Calculated properties

Formula; Symmetry; Case; lab value; Functional; Remark; Result
In5Sb3SnTe; P1; -3.6% uniaxial strain along [010], other dimensions held; -; PBEsol; -; "elastic strain energy 9.668 meV/atom; tension-positive uniaxial stress -2.541 GPa"
GeInSbSe4; R3m; -; -; EV93; -; reciprocal of the direction-averaged inverse hole effective mass 0.612 mₑ
K2MgS4Zr; P2/m; -; -; mBJ; doubtful; CBM effective mass 0.84 mₑ
HfO4Sn; I41/amd; -; -; PET-OMAD-S (machine-learned potential); -; atomic volume 13 A^3/atom
MgP2; I4122; -; -; PBEsol; without LO-TO splitting; highest Γ-point phonon frequency 425 1/cm
ordered Mg0.25Zn0.75Te; P-43m; -1.5% biaxial strain in the (110) plane; -; MACE-MPA-0+D3(BJ) (machine-learned potential); -; "elastic strain energy 3.282 meV/atom; average in-plane stress (tensile positive) -1.166 GPa"
ordered In0.75Al0.25As0.5Sb0.5; P3m1; at 2 GPa; -; MACE-MPA-0+D3(BJ) (machine-learned potential); without LO-TO splitting; highest Γ-point phonon frequency 334 1/cm
ordered Zn0.5Cd0.5SiAs2; I-4; -; -; PBEsol; -; bulk modulus B 71 GPa
Cd5Hg2S6Se; Imm2; -2% uniaxial strain along [100]; -; r2SCAN; -; atomic volume 26 A^3/atom
BaSe3; P-421m; +3.6% uniaxial strain along [100]; unstrained BaSe3 (P-421m): smallest direct gap 1.7 eV (powder, optical absorption edge); r2SCAN; -; calculated smallest valence-to-conduction band gap at the same k-point 1.231 eV
AlGaSe5; I-4; -; -; SCAN+rVV10; -; atomic volume 24 A^3/atom
AgInSn; P42/mmc; -; -; r2SCAN; -; bulk resistivity at room temperature 14 μΩ-cm
C2Nb2Ta; Immm; -; -; PET-MAD-S 1.6 (machine-learned potential); -; "isotropic shear modulus μ (Hill approximation) 108.3 GPa; isotropic Young's modulus in the Voigt–Reuss–Hill (VRH) scheme 276.2 GPa; Poisson's ratio (Voigt–Reuss–Hill average) 0.275; polycrystalline longitudinal sound velocity 5.937 km s⁻¹; transverse wave speed cT in a polycrystalline solid 3.307 km s⁻¹; Debye temperature from elastic wave velocities 465.0 K"
HgMgTe3Zn; Pmm2; -; -; r2SCAN; -; formation energy per atom -0.6 eV per atom
In5PAs4; I-4m2; +1.2% biaxial strain in the (001) plane; -; PBEsol; -; "elastic strain energy 1.776 meV/atom; average in-plane stress (tensile positive) 0.863 GPa"
GeSe2; R-3m; on the lattice of PtSe2; -; rVV10; -; "mean nearest-neighbour distance 2.656 Å; mean distance between the germanium site and the 6 closest atoms 2.656 Å"